Calculated properties

Q: What does DFT-PBEsol give for Hf₂ZrNbSi₄ (No. 25)?
A: The theoretical VBM–CBM gap is 0.00 eV.

Q: What does SevenNet-l3i5 (machine-learned potential) give for Hf2TiN2O (I4/mmm)?
A: The C44 is 49.73 GPa, the Poisson's ratio νH in the Hill approximation is 0.347, the speed of sound (longitudinal, polycrystalline) is 5.636 km s⁻¹, the transverse acoustic velocity vT in polycrystalline form is 2.730 km s⁻¹ and the Debye temperature (elastic) is 409.6 K.

Q: What does GFN1-xTB (tight binding) give for Bi₂Te (No. 164) ((0001) in-plane biaxial strain of +0.75%)?
A: The E_strain is 0.728 meV per atom and the direction-averaged in-plane stress σip (positive for tension) is 0.330 GPa.

Task: estimate the DFT-PBEsol result for In2PSb (P-4m2) (remark: doubtful).
Answer: Voigt–Reuss–Hill shear modulus 21.68 GPa, Hill-averaged Young's modulus 57.11 GPa, C11 80.49 GPa, C12 35.03 GPa, C13 40.75 GPa and C33 74.67 GPa

Q: What does DFT (r2SCAN) give for Rb₅AgTe₃ (No. 189)?
A: The length of lattice vector a is 9.814 Å, the lattice constant c is 5.308 Å, the density is 3.443 g/cm³, the mean nearest-neighbour distance is 3.252 Å, the distance from tellurium to the closest atom in its first coordination shell is 2.798 Å and the d_max from Te to its first coordination shell is 2.798 Å.

Q: What does r2SCAN+D3(BJ) give for AsNbS4 (Cm)?
A: The formation enthalpy is -0.54 eV per atom.

Q: What does DFT (LDA) give for PbSnSSe (P-6m2) (at 2 GPa) (remark: doubtful: the gap is so narrow that the bands may be crossed or inverted)?
A: The theoretical VBM–CBM gap is 0.04 eV.

Q: What does DFT-PBEsol give for MgCu2O3 (Pmmn) (+3% biaxial strain in the (001) plane, other dimensions held)?
A: The theoretical VBM–CBM gap is 0.00 eV.
Measurements on unstrained MgCu2O3 (Pmmn) find a band gap of 1.0 eV.

Task: estimate the DFT-PBEsol result for IrCo₅ (No. 65) (uniaxial [100] strain of -1%).
Answer: d_max from Co to its first coordination shell 2.537 Å and average transverse strain 0.376 %

Q: What does revTPSS give for Pb6S5Se (C2/m) (remark: doubtful)?
A: The mh* (harmonic average over directions) is 0.138 m₀.

Task: estimate the DFT (r2SCAN) result for TaSiC₂ (No. 160) (remark: without LO-TO splitting).
Answer: highest-frequency Γ mode without LO–TO splitting 730 cm⁻¹

Task: estimate the SevenNet-0 (machine-learned potential) result for Sr2NCl (R-3m).
Answer: formation enthalpy -1.48 eV per atom

Task: estimate the PET-OMat-S (machine-learned potential) result for Fe3GaBi (R-3m).
Answer: cell volume per atom 15.6 Å3/atom

Q: What does PBE+U give for CdFeSi2O6 (C2/c)?
A: The formation enthalpy is -2.55 eV per atom.

Task: estimate the SevenNet-0 (machine-learned potential) result for MgZnGeSe₄ (No. 12) (remark: without LO-TO splitting).
Answer: highest-frequency Γ mode without LO–TO splitting 318 cm⁻¹

Q: What does DFT (r2SCAN) give for RuCoAl2 (P4/mmm) (+4.5% shear strain between [110] and [001])?
A: The near-Fermi-level density of states (DOS, window half-width ≈ 0.2 eV) is 0.475 states/eV per atom, the Fermi velocity averaged over the Fermi surface is 4.585 10⁵ m/s, the E_strain is 10.69 meV per atom and the σ_shear is 6.189 GPa.